DFT results

Task: estimate the PBE+D4 result for B3 aluminum phosphide.
Answer: mean atomic volume 20.2 Å3/atom

Task: estimate the HSE06 result for Hg₂SSe (P3m1, trigonal) ((0001) in-plane biaxial strain of -2.4%).
Answer: computed bandgap energy 0.00 eV

Task: estimate the TPSS result for AlVC2 (P3m1) (+2% biaxial strain in the (0001) plane).
Answer: computed bandgap energy 0.00 eV

Q: What does PET-MAD-S 1.6+D3(BJ) (machine-learned potential) give for ScGaN2 (R-3m) (on the lattice of ScInN2) (remark: without LO-TO splitting)?
A: The highest optical phonon frequency at Γ is 570 cm-1.

Q: What does PBEsol give for HfZr₂TiO₈ (Pm, monoclinic) (ε_biax = +2.4% in the (001) plane, all other strains zero)?
A: The average nearest-neighbor distance is 2.025 angstrom, the d_min(Zr–first shell) is 2.068 angstrom and the distance from zirconium to the furthest atom in its first coordination sphere is 2.361 angstrom.

Task: estimate the MACE-MPA-0 (machine-learned potential) result for AlNbC₂ (P-6m2, hexagonal) (remark: without LO-TO splitting).
Answer: highest optical phonon frequency at Γ 607 cm-1

Task: estimate the PBEsol result for Ba₂AlSbO₆ (P4/mmm, tetragonal).
Answer: mean atomic volume 12.7 Å3/atom

Q: What does r2SCAN give for Ba3ZrTi2O9 (Pmm2)?
A: The distance from zirconium to the furthest atom in its first coordination sphere is 2.139 angstrom.

Task: estimate the PET-OMat-S (machine-learned potential) result for MoWN2 (P-6m2) (+2% biaxial strain in the (0001) plane, other dimensions held).
Answer: elastic strain energy 18.58 meV atom⁻¹ and mean in-plane stress σ_∥ (positive = tensile) 13.66 GPa

Q: What does PW91 give for Tl₃SbTe₃ (R3m, rhombohedral) (shear strain of +4.5% between the [1-100] and [0001] directions)?
A: The electron effective mass m* is 0.20 m0.

Task: estimate the PET-OMat-S (machine-learned potential) result for A15 trichromium silicide ((110) in-plane biaxial strain of +1%).
Answer: elastic strain energy 3.209 meV atom⁻¹ and mean in-plane stress σ_∥ (positive = tensile) 4.407 GPa

Q: What does MACE-MPA-0 (machine-learned potential) give for inverse Heusler Mn₂CoAl (F-43m, cubic) ((001) in-plane biaxial strain of +2.4%)?
A: The mean atomic volume is 12.0 Å3/atom.

Q: What does r2SCAN give for Ti2CSi (Pmmn)?
A: The mean atomic volume is 13.2 Å3/atom.

Q: What does LDA give for FeSi-type ruthenium monosilicide (P2₁3, cubic) (uniaxial strain ε = +1.5% along [001]) (remark: doubtful: the gap is so narrow that the bands may be crossed or inverted)?
A: The computed lowest direct band-gap energy E_dir is 0.303 eV.
As measured, unstrained RuSi (P213) has a band gap of 0.26 eV (electrical transport).

Q: What does LDA (VWN) give for chromium sulfide bromide (CrSBr) (Pmmn, orthorhombic) (uniaxial ε_[001] = +1.6%, ε_⊥ = 0)?
A: The largest atomic spin magnetic moment is 2.779 μB.
In the lab, unstrained CrSBr (orthorhombic FeOCl-type, Pmmn) shows an ordered moment of 3.09 μB (for Cr, 1.8 K, neutron powder diffraction).

Task: estimate the PBEsol+D3(BJ) result for CsPbCl₂Br perovskite (P4/mmm, tetragonal) ((100) in-plane biaxial strain of +2.4%).
Answer: computed lowest direct band-gap energy E_dir 1.487 eV
Measurements on unstrained CsPbCl2Br (alloy, Pnma) find a band gap of 2.88 eV.

Task: estimate the Tersoff (force field) result for GeSi₅ (Imm2, orthorhombic).
Answer: mean atomic volume 20.4 Å3/atom

Q: What does PBEsol give for GeSn₅ (P3m1, trigonal)?
A: The ΔE_f is 0.03 eV per atom.

Task: estimate the r2SCAN result for TiSi2O6 (C222) (+0.75% biaxial strain in the (001) plane).
Answer: hole effective mass m_h* harmonically averaged over directions 2.148 m0, elastic strain energy 0.493 meV atom⁻¹ and mean in-plane stress σ_∥ (positive = tensile) 0.843 GPa

Q: What does PET-MAD-S 1.6 (machine-learned potential) give for Ni₂GeSi (Pmn2₁, orthorhombic) (uniaxial strain ε = +1.5% along [001])?
A: The mean atomic volume is 12.7 Å3/atom.

Q: What does PBE+D3(BJ) give for α-silver(II) fluoride?
A: The a-axis lattice constant is 5.257 angstrom, the unit-cell parameter b is 5.679 angstrom, the c-axis lattice parameter is 5.806 angstrom, the ρ is 5.589 g/cm³, the average nearest-neighbor distance is 2.102 angstrom and the d_min(Ag–any atom) is 2.102 angstrom.
In the lab, it shows a = 5.568, b = 5.831, c = 5.101 Å (orthorhombic Pbca, single crystal, single-crystal X-ray diffraction, on the paper's own axes) and a density of 5.942 g/cm³ (293 K).

Q: What does HSE06 give for HfZrTi2O8 (Pm)?
A: The computed lowest direct band-gap energy E_dir is 5.063 eV.

Q: What does MACE-MPA-0 (machine-learned potential) give for cesium hexabromostannate (Cs₂SnBr₆) (Fm-3m, cubic) (using the Cs₂SnI₆ cell parameters)?
A: The modulus of rigidity (Hill average) is 1.70 GPa, the Hill Young's modulus E_H is 4.10 GPa, the C11 is 4.50 GPa, the C12 is 1.24 GPa, the C44 is 1.75 GPa and the Poisson's ratio (Voigt–Reuss–Hill average) is 0.205.

Q: What does HSE06@PBE give for a nanosheet of CdInAlSe₄ (using the CdInAlS₄ cell parameters)?
A: The computed lowest direct band-gap energy E_dir is 1.278 eV.